Simulation summary

molybdenum ditelluride in P21/m, no. 11 by PET-OMat-S (machine-learned potential) (remark: doubtful: it includes the strain energy of another functional's geometry) -> ΔE_f -0.24 eV/atom; vs measured: formation enthalpy -84 kJ/mol (powder, 298.15 K, quoted from O'Hare and Hope)
CaHF in F-43m by r2SCAN (remark: doubtful: it includes the strain energy of another functional's geometry) -> ΔE_f -2.44 eV/atom
ordered PtS0.5SeTe0.5 in Pm, no. 6 by PBE+D3(BJ) -> ΔE_f -0.38 eV/atom
ScGaBiAlO6 in R3 by MACE-MPA-0 (machine-learned potential) -> ΔE_f -2.47 eV/atom
TaAg4W3 intermetallic in Im-3m, no. 229 by PET-OMat-S (machine-learned potential) -> ΔE_f 1.03 eV/atom
HfSSe in C2/m by PBE+D3(BJ) -> ΔE_f -1.51 eV/atom
magnesium titanate in C2/m, no. 12 by r2SCAN (remark: doubtful: it includes the strain energy of another functional's geometry) -> ΔE_f -3.20 eV/atom; vs measured: MgTiO3 (R-3): formation enthalpy -1576.2 kJ/mol
Hf2ZrS2Se4 in Cm, no. 8 by PBE+D3(BJ) -> ΔE_f -1.45 eV/atom
ordered In0.75Ga0.25Se0.75S0.25 in Cm, no. 8 by r2SCAN+D4 (remark: doubtful: it includes the strain energy of another functional's geometry) -> ΔE_f -0.67 eV/atom
BiSbSe2Te in P2/m, no. 10, freestanding sheet, 1-layer-thick film by PET-OMat-S+D3(BJ) (machine-learned potential) -> ΔE_f -0.19 eV/atom
ordered Ta0.5Nb0.5B in Amm2, no. 38 by SevenNet-l3i5 (machine-learned potential) -> ΔE_f -0.80 eV/atom
iridium diselenide in Pa-3, no. 205 by LDA (remark: doubtful: it includes the strain energy of another functional's geometry) -> ΔE_f -0.31 eV/atom
CoNiGeSi in P21 by MACE-MPA-0 (machine-learned potential) -> ΔE_f -0.36 eV/atom
ordered Sn0.75Ge0.25S0.25Se1.75 in Pm, no. 6 by PBE+D3(BJ) -> ΔE_f -0.32 eV/atom
AgCuAl2 intermetallic in R3m, no. 160 by MACE-MPA-0 (machine-learned potential) -> ΔE_f -0.02 eV/atom
Co3PtPd8Ni4 intermetallic in R3m, no. 160 by MACE-MPA-0 (machine-learned potential) -> ΔE_f 0.06 eV/atom
SiO2 in P6422 by vdW-DF-cx -> ΔE_f -2.78 eV/atom; vs measured: SiO2 (phase not stated): formation enthalpy -217.7 kcal/mol (298 K, crystalline)
SnGeSiN4 in P21/m, no. 11 by SevenNet-l3i5 (machine-learned potential) -> ΔE_f -0.25 eV/atom
In3PAsSb in Imm2, no. 44 by r2SCAN -> ΔE_f -0.30 eV/atom
PbTiCl3I3 in P3, sheet, 1 layer by LDA -> ΔE_f -1.30 eV/atom
Ti7Nb3Si6 (titanium niobium silicide) in P-62m, no. 189 by rVV10 (remark: doubtful: it includes the strain energy of another functional's geometry) -> ΔE_f -0.64 eV/atom
ordered Hg0.4Zn0.6Te0.5S0.1Se0.4 in Pm, no. 6 by PBEsol (remark: doubtful: it includes the strain energy of another functional's geometry) -> ΔE_f -0.34 eV/atom
ordered Hf0.5Ti0.5O2 in I41md, no. 109 by PBE -> ΔE_f -3.27 eV/atom; vs measured: HfTiO4 (orthorhombic alpha-PbO2 type, disordered, Pbcn): formation enthalpy -2034 kJ/mol (powder, 298 K, oxide-melt solution calorimetry with tabulated oxide enthalpies)
ordered InP0.6As0.2Sb0.2 in R3m, no. 160 by PBE -> ΔE_f -0.18 eV/atom
Au2Tl3Ga intermetallic in Fmm2, no. 42 by PBE -> ΔE_f -0.03 eV/atom
Hf2TiCN2 in P3m1, no. 156 by PBEsol (remark: doubtful: it includes the strain energy of another functional's geometry) -> ΔE_f -1.62 eV/atom
EuCd2As2 (europium cadmium arsenide) in P-3m1, no. 164 by PBEsol -> ΔE_f -0.64 eV/atom
NaAgGeS3 in P21, no. 4 by MACE-MPA-0 (machine-learned potential) -> ΔE_f -0.53 eV/atom
α-cadmium sulfate by SevenNet-0 (machine-learned potential) -> ΔE_f -1.40 eV/atom; vs measured: formation enthalpy -926.17 kJ/mol (298 K)
ordered Cd0.75Zn0.25Se0.25S0.25Te0.5 in Cm, no. 8 by PET-MAD-S 1.6 (machine-learned potential) -> ΔE_f -0.67 eV/atom
ordered Cd0.5Mg0.5Se in Pmc21, no. 26 by PET-OMat-S (machine-learned potential) -> ΔE_f -0.94 eV/atom
PbGe2Si3C3Sn3 in Cm, no. 8 by r2SCAN -> ΔE_f 0.51 eV/atom